## wurtzite AlSb in P63mc
HSE06 results
calculated band-gap energy: 1.6 eV
measured: AlSb (phase not stated): band gap 1.6 eV (indirect, conduction minimum near X)

## Mg5Al15O3 in P4/mmm
r2SCAN results
volume: 15 Å³/atom

## tetragonal NiPdCu6Be in I4mm
r2SCAN results
density: 9.09 g/cc
formation energy ΔEcp relative to the most competing phases: 34 meV atom⁻¹
cohesive energy Ec: 4.10 eV atom⁻¹
density of states at the Fermi energy: 0.28 per eV per atom

## HfO2 in P21/c
r2SCANh results
volume: 12 Å³/atom
measured: HfO2 (Fm-3m): volume 11.15 Å³/atom (diffraction)

## LuPtSn in F-43m
LDA results
K0: 120 GPa

## rhombohedral ScGeSe3 in R-3
r2SCAN results
K0: 23 GPa

## MgCdSi2As4 in I-4
HSE06 results
calculated min. direct gap: 1.90 eV

## monoclinic Sc4N3 in C2/m
PBEsol results
phonon-limited electrical resistivity at 300 K in the lowest-resistivity direction: 12.86 μΩ·cm
resistivity anisotropy ρ_max/ρ_min: 1.94
phonon-limited electrical resistivity at 77 K from the Ziman formula: 0.64 μΩ·cm
temperature coefficient of the phonon-limited resistivity at 300 K: 0.497 % per K
Drude transport lifetime τtr at T = 300 K: 24.1 fs
plasma frequency (PBEsol): 3.41 eV